La6RhP2S3 (C2/m)
functional: r²SCAN+rVV10
elastic stiffness constant C11: 164 GPa
elastic stiffness constant C12: 36.9 GPa
elastic stiffness constant C13: 44.2 GPa
elastic stiffness constant C22: 131 GPa
elastic stiffness constant C23: 67.3 GPa
elastic stiffness constant C33: 126 GPa

perovskite neodymium manganite
functional: r²SCAN+U
elastic stiffness constant C11: 152 GPa
elastic stiffness constant C12: 135 GPa
elastic stiffness constant C13: 106 GPa
elastic stiffness constant C22: 295 GPa
elastic stiffness constant C23: 137 GPa
elastic stiffness constant C33: 259 GPa

Sc2HfNbN4 (P2/m)
functional: r²SCAN
elastic stiffness constant C11: 480 GPa
elastic stiffness constant C12: 131 GPa
elastic stiffness constant C13: 148 GPa
elastic stiffness constant C22: 487 GPa
elastic stiffness constant C23: 153 GPa
elastic stiffness constant C33: 468 GPa

V2PdPt (P4/mmm)
functional: r²SCAN
elastic stiffness constant C11: 235 GPa
elastic stiffness constant C12: 153 GPa
elastic stiffness constant C13: 155 GPa
elastic stiffness constant C33: 328 GPa
elastic stiffness constant C44: 136 GPa
elastic stiffness constant C66: 174 GPa

C18H28FeN14O2Se2 (P-1)
functional: r²SCAN+rVV10
elastic stiffness constant C24: -1.4 GPa
elastic stiffness constant C25: -1.5 GPa
elastic stiffness constant C26: -1.0 GPa
elastic stiffness constant C34: 1.6 GPa
elastic stiffness constant C35: -5.0 GPa
elastic stiffness constant C36: 6.5 GPa

zinc blende manganese(II) telluride
functional: r²SCAN+rVV10
elastic stiffness constant C11: 52.1 GPa
elastic stiffness constant C12: 37.2 GPa
elastic stiffness constant C44: 15.4 GPa
expt.: MnTe (F-43m): C11 = 50 GPa (film, Brillouin light scattering), C12 = 31 GPa (film, Brillouin light scattering), C44 = 14.7 GPa (film, Brillouin light scattering)

ordered Sr0.5Ca0.5YIn2 (R-3m)
functional: r²SCAN
elastic stiffness constant C11: 92.5 GPa
elastic stiffness constant C12: 30.4 GPa
elastic stiffness constant C13: 20.7 GPa
elastic stiffness constant C33: 97.9 GPa
elastic stiffness constant C44: 20.3 GPa
elastic stiffness constant C14: -15.0 GPa

HfTa3Ni2 (Fmm2)
functional: r²SCAN
elastic stiffness constant C44: 53.7 GPa
elastic stiffness constant C55: 68.4 GPa
elastic stiffness constant C66: 68.1 GPa

LuCrO3 (lutetium chromite) (Pnma)
functional: r²SCAN+U
elastic stiffness constant C44: 89.7 GPa
elastic stiffness constant C55: 124 GPa
elastic stiffness constant C66: 125 GPa

Bi2ZnCoO6 (R3)
functional: r²SCAN+U
elastic stiffness constant C15: 5.9 GPa

stannite-type Cu2CoSiS4
functional: r²SCAN
elastic stiffness constant C11: 121 GPa
elastic stiffness constant C12: 76.0 GPa
elastic stiffness constant C13: 70.3 GPa
elastic stiffness constant C33: 121 GPa
elastic stiffness constant C44: 50.1 GPa
elastic stiffness constant C66: 56.0 GPa

Fe2NiB (I-4)
functional: r²SCAN
elastic stiffness constant C16: 31.8 GPa

Fe4Al11 (P-1)
functional: r²SCAN
elastic stiffness constant C11: 236 GPa
elastic stiffness constant C12: 67.2 GPa
elastic stiffness constant C13: 88.5 GPa
elastic stiffness constant C22: 256 GPa
elastic stiffness constant C23: 85.4 GPa
elastic stiffness constant C33: 243 GPa

Sc2Zr3Al3 (Pm)
functional: r²SCAN
elastic stiffness constant C44: 56.9 GPa
elastic stiffness constant C55: 35.3 GPa
elastic stiffness constant C66: 40.8 GPa
elastic stiffness constant C15: 0.1 GPa
elastic stiffness constant C25: 22.1 GPa
elastic stiffness constant C35: -22.8 GPa

CuZnF4 (C2/c)
functional: r²SCAN
elastic stiffness constant C11: 186 GPa
elastic stiffness constant C12: 38.1 GPa
elastic stiffness constant C13: 74.9 GPa
elastic stiffness constant C22: 67.0 GPa
elastic stiffness constant C23: 36.1 GPa
elastic stiffness constant C33: 137 GPa

V3NiAl (P21/m)
functional: r²SCAN
elastic stiffness constant C46: 21.2 GPa

VCoIrGa (F-43m)
functional: r²SCAN
elastic stiffness constant C11: 283 GPa
elastic stiffness constant C12: 203 GPa
elastic stiffness constant C44: 137 GPa

Ag2Ga2Te3Se (C2)
functional: r²SCAN+rVV10
elastic stiffness constant C44: 22.5 GPa
elastic stiffness constant C55: 14.7 GPa
elastic stiffness constant C66: 24.8 GPa
elastic stiffness constant C15: -7.5 GPa
elastic stiffness constant C25: 1.2 GPa
elastic stiffness constant C35: 4.8 GPa

Ti2NiIrCu2Al2 (P-4m2)
functional: r²SCAN
elastic stiffness constant C11: 294 GPa
elastic stiffness constant C12: 81.0 GPa
elastic stiffness constant C13: 159 GPa
elastic stiffness constant C33: 221 GPa
elastic stiffness constant C44: 101 GPa
elastic stiffness constant C66: 28.8 GPa

CsFe(HPO4)F2 (C2221)
functional: r²SCAN+U
elastic stiffness constant C44: 26.1 GPa
elastic stiffness constant C55: 34.5 GPa
elastic stiffness constant C66: 20.8 GPa

YSc2P3 (P-3m1)
functional: r²SCAN
elastic stiffness constant C11: 182 GPa
elastic stiffness constant C12: 49.5 GPa
elastic stiffness constant C13: 60.8 GPa
elastic stiffness constant C33: 170 GPa
elastic stiffness constant C44: 78.0 GPa
elastic stiffness constant C14: 16.8 GPa

Ni8Rh (I4/mmm)
functional: r²SCAN
elastic stiffness constant C11: 392 GPa
elastic stiffness constant C12: 100 GPa
elastic stiffness constant C13: 176 GPa
elastic stiffness constant C33: 313 GPa
elastic stiffness constant C44: 147 GPa
elastic stiffness constant C66: 69.0 GPa

Cu5Zn2Ga (I4/mmm)
functional: r²SCAN
elastic stiffness constant C11: 177 GPa
elastic stiffness constant C12: 111 GPa
elastic stiffness constant C13: 136 GPa
elastic stiffness constant C33: 154 GPa
elastic stiffness constant C44: 89.5 GPa
elastic stiffness constant C66: 67.8 GPa

MnPtF6 (R-3)
functional: r²SCAN+U
elastic stiffness constant C11: 48.5 GPa
elastic stiffness constant C12: 3.8 GPa
elastic stiffness constant C13: 30.2 GPa
elastic stiffness constant C33: 74.0 GPa
elastic stiffness constant C44: 39.0 GPa
elastic stiffness constant C14: -18.0 GPa